DFT results

| crystal | space group | case | method | calculated electronic band gap [eV] | expt. |
|---|---|---|---|---|---|
| VPt3S3Se5 | P3m1 | - | r2SCAN+D3(BJ) | 0.00 | - |
| PNO2F6 | No. 12 | - | HSE06+D3 | 5.73 | - |
| ZnSnP14 | Pnma | - | TASK | 1.76 | band gap 1.6 eV |
| potassium magnesium cobalt hydride K2MgCoH6 | No. 164 | - | rev-vdW-DF2+SOC | 0.00 | - |
| Mg4KPAs2 | No. 123 | under 2 GPa | QSGW | 1.88 | - |
| yttrium gallium garnet (Y3Ga5O12) | - | - | hybrid DFT (HSE06) | 5.36 | band gap 6.6 eV (garnet, 298 K) |
| delafossite copper gallium oxide | - | [1-100], [0001] shear strain component = +2.25% | GW (G0W0 from HSE06) | 2.86 | unstrained CuGaO2 (R-3m): band gap 2.55 eV (powder, optical absorption) |
| Ga2In2Sb3As | No. 160 | - | MS0 | 0.00 | - |
| Zr3SSe3Te2 | No. 156 | +2.4% (0001) biaxial strain | MS-B86bl | 0.00 | - |
| Ti3Sn5 | Pmmm | on the lattice of Ti3In5 | AM05 | 0.00 | - |
| Be3Cd5S7Te | No. 8 | -1% axial strain in the [010] direction | hybrid DFT (HSE06) | 2.30 | - |
| molybdenum tungsten sulfide Mo3WS12 | No. 8 | - | rev-vdW-DF2 | 0.33 | - |